{"compound": "LaSi2TaO8 (100) surface", "space_group": "I-4m2, #119", "system": "3.4 Å film", "method": "PBEsol", "surface formation energy [J m-2]": 0.88}
{"compound": "Sc2In2Al3GaN8", "space_group": "C2/m", "method": "PET-MAD-S 1.6 (machine-learned potential)", "bulk modulus [GPa]": 230}
{"compound": "Ge3Si3N8", "space_group": "P-6, #174", "system": "neutral Si on the N site (Si_N) (next to 3 Si), 28-atom cell, from the pure elements", "method": "PBEsol", "ΔEf [eV]": 7.32}
{"compound": "rhombohedral Bi", "space_group": "R-3m", "measured": "volume 34.99 Å³/atom (4 K, diffraction)", "method": "MACE-MPA-0 (machine-learned potential)", "V/N [Å³ per atom]": 37.0}
{"compound": "TiSi2-type TiGe2 (010) surface", "system": "13.0 Å film", "method": "PET-OMAD-S (machine-learned potential)", "surface formation energy [J m-2]": 1.58}
{"compound": "Co2GeSi", "space_group": "P21", "system": "(001) surface, 9.0 Å film", "method": "LDA", "surface formation energy [J m-2]": 2.46}
{"compound": "AlInCu2O4 (11-20) surface", "space_group": "P-3m1, #164", "system": "4.7 Å film", "method": "PBE+U+D3(BJ)", "ionisation energy [eV]": 4.79}
{"compound": "ZrTi3N4", "space_group": "C2/m", "system": "(010) surface, 7.7 Å film", "method": "PBEsol", "electron work function [eV]": 2.96}
{"compound": "chalcopyrite LiInSe2", "space_group": "I-42d", "method": "PBEsol", "V/N [Å³ per atom]": 25.9}
{"compound": "In3GaAlN5", "space_group": "R3m", "system": "neutral In vacancy (site 2 of 3), 30-atom cell", "method": "PBE", "average nearest-neighbor outward relaxation at the defect site [Å]": 0.114, "greatest distance moved by any host atom [Å]": 0.208}
{"compound": "HfSeTe", "space_group": "P3m1", "system": "neutral Hf vacancy, 27-atom cell", "method": "r2SCAN+D3(BJ)", "mean density of states in a window of roughly ±0.4 eV centred on EF [states/eV per atom]": 0.207}
{"compound": "tetragonal perovskite TiPbO3", "system": "neutral vacant Pb site (Va_Pb), under +0.5% of biaxial strain in the (001) plane, 30-atom cell, from the pure elements", "method": "PBE", "ΔEf [eV]": 4.37}
{"compound": "monoclinic GaInO3", "system": "neutral Li interstitial (Li_i), 30-atom cell, from the pure elements", "method": "PBE", "ΔEf [eV]": -0.84}
{"compound": "TaZrS4", "system": "neutral vacant Zr site (Va_Zr) in a sheet, 36-atom cell, from the pure elements", "method": "PW91", "remark": "doubtful: it includes the strain energy of another functional's geometry", "ΔEf [eV]": 5.01}
{"compound": "rock-salt SnSe (001) surface", "space_group": "Fm-3m, #225", "system": "12.0 Å film", "method": "PBE", "remark": "doubtful: it includes the strain energy of another functional's geometry", "surface formation energy [J m-2]": 0.22}
{"compound": "Cu", "system": "film, in (001) orientation,, about 11 Å thick, with Co for the outermost Cu", "method": "WC", "calculated band gap [eV]": 0.00}
{"compound": "PtTaSi2 (100) surface", "space_group": "Pmn21, #31", "system": "5.2 Å film", "method": "revPBE", "calculated band gap [eV]": 0.00}
{"compound": "Ti2CO2", "space_group": "I-4m2", "method": "PBE+D3(BJ)", "V/N [Å³ per atom]": 12.6}
{"compound": "NbNaO3", "space_group": "R3c, #161", "system": "N substituting for O (N_O), 8.33% N", "measured": "undoped NbNaO3 (Pbcm): band gap 3.78 eV (295 K, spectroscopic ellipsometry)", "method": "PBEsol", "calculated widest band gap in the vicinity of the Fermi level [eV]": 1.252, "calculated energy of the lowest unoccupied state relative to the highest occupied state [eV]": 0.000}
{"compound": "BaCdSbF", "space_group": "P4/nmm", "system": "(100) surface, 4.6 Å film", "method": "HSE06@PBE", "calculated band gap [eV]": 1.18}
{"compound": "W2S3Se", "space_group": "P3m1", "system": "I substituting for Se, 1 in 4", "method": "PBE", "remark": "doubtful: it includes the strain energy of another functional's geometry", "ΔE_sub [eV]": 2.22}
{"compound": "Mo2S3Se", "space_group": "Imm2, #44", "measured": "Mo2S3Se (alloy, P63/mmc): optical gap 1.79 eV (1 layer, photoluminescence)", "method": "rev-vdW-DF2", "calculated widest band gap in the vicinity of the Fermi level [eV]": 0.824, "calculated energy of the lowest unoccupied state relative to the highest occupied state [eV]": 0.824}
{"compound": "AlGaS3 (010) surface", "space_group": "Cc, #9", "system": "9.6 Å film", "method": "r2SCAN", "mean nearest-neighbour (NN) spacing [Å]": 2.226, "slab thickness between the outermost nuclei [Å]": 9.314}
{"compound": "AlGaSb2", "space_group": "R3m, #160", "method": "PET-MAD-S 1.6 (machine-learned potential)", "V/N [Å³ per atom]": 29.2}